Simulation summary

tetragonal AuZr2 in No. 139, cell parameters taken from CuZr2; EAM (force field) (remark: doubtful: it relaxed to a cell whose proportions differ from the given one's by over 8%; without LO-TO splitting); top optical phonon: 236 cm⁻¹
trigonal Al3AsSb2 in No. 156; PBEsol; bulk modulus: 58 GPa
hexagonal CsBa2AsBr2 in No. 187, -0.75% isotropic strain within the (0001) plane; PBE (remark: doubtful); mean electronic relative permittivity: 4.809
TiSi2O6 in C2; PBEsol; mean distance from the Ti site to its 4 nearest neighbours: 1.804 Å
rhombohedral zinc metasilicate (ZnSiO3) in No. 155; PBEsol; lattice constant a: 4.916 Å; lattice constant c: 12.77 Å; density: 5.271 g/cm³; mean distance to the nearest neighbour: 1.838 Å; shortest distance from O to its first shell of neighbours: 1.789 Å; longest distance from O to its first shell of neighbours: 1.946 Å [experiment: ZnSiO3 (ilmenite, R-3): density 5.253 g/cm³ (X-ray density, powder X-ray diffraction)]
ScIn2GaO6 in R3; WC; mean electron mass: 0.29 electron masses
cubic indium suboxide (In2O) in No. 224; RPBE+D3; density of states within about 0.2 eV of the Fermi level: 0.552 states/eV per atom; elastic constant C11: 47.92 GPa; elastic constant C12: 30.92 GPa; elastic constant C44: -20.58 GPa
hexagonal osmium (Os) in No. 194, +2.25% isotropic strain within the (0001) plane; LDA; volume: 14 Å³ per atom [experiment: unstrained Os (P63/mmc): volume 13.98 Å³/atom (diffraction)]